Q: What does OFR2 give for In₂GaAlP₃Bi [Cm, no. 8]?
A: The volume is 25.2 Å³ per atom.

Task: estimate the HSE12 result for Co2Al2Ge [P-3m1].
Answer: volume 12.9 Å³ per atom

Q: What does PET-OMat-S (machine-learned potential) give for PdAuIn₄ [P4/mmm, no. 123]?
A: The volume is 23.6 Å³ per atom.

Q: What does hybrid DFT (HSE06) give for LaRuCuB₂ [I-4m2, no. 119]?
A: The volume is 14.5 Å³ per atom.

Q: What does HISS give for LiMn₂GaO₄ [I-42m, no. 121] (remark: not the ground state)?
A: The volume is 12.2 Å³ per atom.

Task: estimate the DFT-LDA result for Se₂Cl [C2/m, no. 12].
Answer: volume 23.7 Å³ per atom

Q: What does DFT (PBEsol) give for La₂RuPd [Amm2, no. 38]?
A: The volume is 23.3 Å³ per atom.

Q: What does DFT (PBEsol) give for CrB-type YSi [Cmcm]?
A: The volume is 21.1 Å³ per atom.

Task: estimate the AM05 result for SrAg₂GaSn [I4mm, no. 107].
Answer: volume 23.1 Å³ per atom

Q: What does DFT (r2SCAN) give for Zr₃NiAuCuAl₃ [P-6, no. 174]?
A: The volume is 17.0 Å³ per atom.

Task: estimate the MACE-MPA-0 (machine-learned potential) result for NaMgAsO₄ [I-4, no. 82] (external pressure of 5 GPa).
Answer: volume 14.5 Å³ per atom

Q: What does EAM (force field) give for ordered W₀.₅Mo₀.₅Pt [P4/mmm, no. 123]?
A: The volume is 16.2 Å³ per atom.

Task: estimate the rev-vdW-DF2 result for TaNbBi2 [Pmm2] (-2% biaxial strain in the (010) plane).
Answer: volume 23.3 Å³ per atom

Task: estimate the DFT (r2SCAN) result for Ti₃MnFe₂ [P4/mmm, no. 123] (external pressure of 8 GPa).
Answer: volume 12.4 Å³ per atom

Task: estimate the PET-OMat-S (machine-learned potential) result for Ba₂CaWO₆ (barium calcium tungstate) [C2/m, no. 12] (-2% uniaxial deformation along [001]).
Answer: volume 15.3 Å³ per atom
When unstrained Ba2CaWO6 (I4/m) is measured, the volume is 14.76 Å³/atom (diffraction).

Q: What does rVV10 give for MgS (magnesium sulfide) [C2/m, no. 12]?
A: The volume is 23.9 Å³ per atom.
In the lab, MgS (Fm-3m) shows a volume of 17.61 Å³/atom (diffraction).

Q: What does DFT (PBEsol) give for InAl₅Sb₆ [R3, no. 146]?
A: The volume is 30.1 Å³ per atom.

Q: What does MACE-MPA-0 (machine-learned potential) give for MnCuAl [P4/nmm]?
A: The volume is 12.1 Å³ per atom.

Q: What does PET-MAD-S 1.6+D3(BJ) (machine-learned potential) give for RbAu₃S₂ [P-3m1, no. 164]?
A: The volume is 26.4 Å³ per atom.

Q: What does hybrid DFT (HSE06) give for NiAl₂ [I4/mcm, no. 140]?
A: The volume is 13.8 Å³ per atom.

Q: What does vdW-DF3-opt2 give for TiZrSb [I4mm, no. 107]?
A: The volume is 20.1 Å³ per atom.

Task: estimate the MS0 result for ordered Cd₀.₂₅Hg₀.₂₅Zn₀.₅S [Cm, no. 8] (external pressure of 6 GPa).
Answer: volume 20.9 Å³ per atom

Q: What does DFT (PBEsol) give for Ru₂Pt₃ [R-3m, no. 166]?
A: The volume is 14.4 Å³ per atom.

Task: estimate the hybrid DFT (HSE06) result for CdHfN₂ [P3m1, no. 156].
Answer: volume 13.6 Å³ per atom